DFT results

Zn2MgO3 in Cmc2_1, #36, Cmc21 site ordering, fraction of unlike pairs = 44% by MACE-MPA-0+D3(BJ) (machine-learned potential) -> cell volume per atom 12.0 A^3/atom
Si8Ge3C3Sn2 in P3m1 by PBE -> cell volume per atom 18.8 A^3/atom
ZnMg3O4 in Pm-3m, #221 by PBEsol -> cell volume per atom 9.4 A^3/atom
FeMn in P4/mmm, #123, -4.5% biaxial strain parallel to (100) by MEAM (force field) -> cell volume per atom 11.6 A^3/atom
α-titanium aluminum carbide 312 by MACE-MPA-0 (machine-learned potential) -> cell volume per atom 12.7 A^3/atom
WTiO5 in Amm2, #38, -0.75% biaxial strain parallel to (100) by MACE-MPA-0 (machine-learned potential) -> cell volume per atom 13.4 A^3/atom
ScAgCs2Cl6 in P4/mmm, #123 by SevenNet-0+D3(BJ) (machine-learned potential) -> cell volume per atom 29.1 A^3/atom
ScAuZr2O6 in I-42m by PBEsol -> cell volume per atom 12.4 A^3/atom
CaAl2ZrO6 in I-42m, at 5 GPa by rev-vdW-DF2 -> cell volume per atom 9.7 A^3/atom
Ni6CoMn in R-3m, #166 by SCAN -> cell volume per atom 10.9 A^3/atom
Nb2Na2O3Se3 in R3, #146 by MACE-MPA-0 (machine-learned potential) -> cell volume per atom 18.8 A^3/atom
stannite-type CZTS, +1.6% biaxial strain parallel to (001) by CHGNet 0.3.0 (machine-learned potential) -> cell volume per atom 20.4 A^3/atom [lab value: unstrained Cu2ZnSnS4 (I-4): volume 20.02 Å³/atom (293 K, diffraction)]
SnVS4 in P3m1, #156, +0.5% biaxial strain parallel to (0001) by PBE+D3(BJ) -> cell volume per atom 19.9 A^3/atom
WLa2S6 in R-3, #148 by PBE -> cell volume per atom 22.4 A^3/atom
Sb4TeSe in P-3m1, #164, under uniaxial strain of +1.5% in the [0001] direction by PET-OMat-S (machine-learned potential) -> cell volume per atom 30.8 A^3/atom
rock-salt lanthanum nitride by r2SCAN+rVV10 -> cell volume per atom 18.5 A^3/atom [lab value: volume 18.30 Å³/atom (diffraction)]
RuZrSr2O6 in C2/m, #12, under uniaxial strain of -0.8% in the [001] direction by SevenNet-0 (machine-learned potential) -> cell volume per atom 13.4 A^3/atom
ZnInCdPd in P4mm, #99 by PBEsol -> cell volume per atom 17.5 A^3/atom
cubic cesium lead bromide in Pm-3m, #221 by LDA -> cell volume per atom 38.1 A^3/atom [lab value: volume 40.45 Å³/atom (diffraction)]
Hg2SnS3 in Immm, #71 by PBEsol -> cell volume per atom 21.2 A^3/atom
TaPbTe3 in P6_3/mmc, #194 by PET-OMat-S (machine-learned potential) -> cell volume per atom 30.4 A^3/atom
zinc-blende SiGe, +2.4% biaxial strain parallel to (110) by Tersoff (force field) -> cell volume per atom 22.0 A^3/atom
Nb4C3Hf in P6_3/mmc, #194, +1.5% biaxial strain parallel to (0001) by PBEsol -> cell volume per atom 13.7 A^3/atom
HfGeTi2O8 in P422, #89, under 10 GPa by PBE -> cell volume per atom 9.7 A^3/atom
Pd2Si (palladium silicide) in Fm-3m, #225 by PBEsol -> cell volume per atom 15.1 A^3/atom [lab value: Pd2Si (P-62m): volume 13.94 Å³/atom (diffraction)]
TaS2 (tantalum disulfide) in R-3m, #166 by LDA -> cell volume per atom 18.5 A^3/atom [lab value: TaS2 (Fmm2): volume 35.06 Å³/atom (diffraction)]
CoRh in P-6m2, #187 by MACE-MPA-0 (machine-learned potential) -> cell volume per atom 12.9 A^3/atom
Cd2SeTe in R3m, #160 by PBEsol -> cell volume per atom 30.9 A^3/atom
WNbTiC3 in P3m1, #156 by MACE-MPA-0 (machine-learned potential) -> cell volume per atom 10.6 A^3/atom
Ag2Si2O5 in P2, #3 by SevenNet-0+D3(BJ) (machine-learned potential) -> cell volume per atom 14.6 A^3/atom
VLi7As4 in C2/c, #15 by r²SCAN -> cell volume per atom 17.8 A^3/atom
Ru2SrBaO6 in Imm2, #44, under uniaxial strain of +3% in the [010] direction by SevenNet-0 (machine-learned potential) -> cell volume per atom 13.2 A^3/atom